When NiTi₂O₅ (space group Cmcm) is calculated with r2SCAN+U (remark: without LO-TO splitting), the highest Γ-point phonon frequency is 789 cm-1.
When Si₁₇C₁₈ (space group Cm) is calculated with DFT-r2SCAN (remark: without LO-TO splitting), the highest Γ-point phonon frequency is 964 cm-1.
We ran DFT-r2SCAN on SiO₂ (space group R32) (remark: without LO-TO splitting) and found that its highest Γ-point phonon frequency is 1183 cm-1. Experiment gives SiO2 (rutile (stishovite), P42/mnm) a highest zone-centre phonon of 967 cm⁻¹ (Raman scattering).
When SrMg2Al2N4 (space group P4/m) is calculated with DFT-HSE06 (remark: without LO-TO splitting), the highest Γ-point phonon frequency is 825 cm-1.